DFT results

NiSe2O5 (nickel diselenite) (space group No. 15), substitutional gallium on the nickel site (GaNi), 1 in every 4 substituted by r²SCAN => a-axis length 7.936 Å, unit-cell parameter b 10.32 Å, length of lattice vector c 5.827 Å, mean dopant-site bond length (CN = 6) 1.995 Å, relative change in mean atomic volume -0.252 %
Pt3Ni4 (space group No. 166) by r²SCAN => electronic density of states near the Fermi level (within about 0.2 eV) 0.788 states/eV per atom, electron spin polarization in an energy window around E_F -37.14 %, maximum local spin moment 0.996 Bohr magnetons
CdBiSb (space group No. 1), neutral bismuth antisite on the cadmium site (BiCd) (site 2 of 2), simulation box of 36 atoms by LDA => electronic density of states near the Fermi level (within about 0.4 eV) 0.421 states/eV per atom
In3Ga2As4Sb (space group No. 160), (11-20)-oriented surface, 4.2-Å-thick slab by LDA (remark: doubtful: it includes the strain energy of another functional's geometry) => γ_surf 0.5 J/m2
Hf3Rh2Al3 (space group No. 189), substitutional indium on the aluminum site (InAl), 1 in every 9 substituted by optB88-vdW (remark: doubtful: it includes the strain energy of another functional's geometry) => ΔE_sub 0.4 eV
Sc4PtIn3 (space group No. 123) by GGA-PBEsol => atomic volume 21 Å³ per atom
Ba6PdN (space group No. 12) by PET-OMAD-S (machine-learned potential) => bulk modulus K 13 GPa
TiPt2Cu (space group No. 139), (1 0 0)-oriented surface, 3.9-Å-thick slab by EAM (force field) => γ_surf 2.2 J/m2
Mg3Y3PdCuGa (space group No. 174) by HSE => electronic density of states near the Fermi level (within about 0.4 eV) 0.583 states/eV per atom
CoTi2S4 (space group No. 12) by HSE (remark: doubtful: it includes the strain energy of another functional's geometry) => formation energy per atom -1.2 eV per atom
In2PBi (space group I-42d), (110) surface, 6.7 Å film by HSE => electron affinity 4.1 eV
BaCu8P4 (space group No. 2), (1 0 0)-oriented surface, 5.0-Å-thick slab by LDA => calculated band gap E_g 0.0 eV
Mn2Pd3Ag6 (space group No. 12) by HSE => total magnetic moment per atom 0.9 μB/atom
Mn5Si (space group No. 123), (1 1 0)-oriented surface, 5.8-Å-thick slab by GGA-PBEsol (remark: doubtful) => electronic density of states near the Fermi level (within about 0.2 eV) 1.107 states/eV per atom, electron spin polarization in an energy window around E_F 22.84 %, maximum local spin moment 3.550 Bohr magnetons
SrHfO3 (space group Cmcm), In substituting for Sr (4-fold site), 1 in 8 by DD-RSH-CAM => calculated largest E_g near the Fermi energy 2.697 eV, calculated E_gap (HOMO-LUMO) 2.223 eV, total magnetization of the cell 1 Bohr magnetons, maximum local spin moment 0.275 Bohr magnetons [measured: undoped SrHfO3 (cubic perovskite, Pm-3m): band gap = 6.1 eV]
alpha-cristobalite germanium dioxide, (0 0 1)-oriented surface, 5.4-Å-thick slab by HSE => calculated band gap E_g 3.9 eV [measured: bulk GeO2 (rutile, P42/mnm): band gap = 4.6 eV (single crystal, spectroscopic ellipsometry)]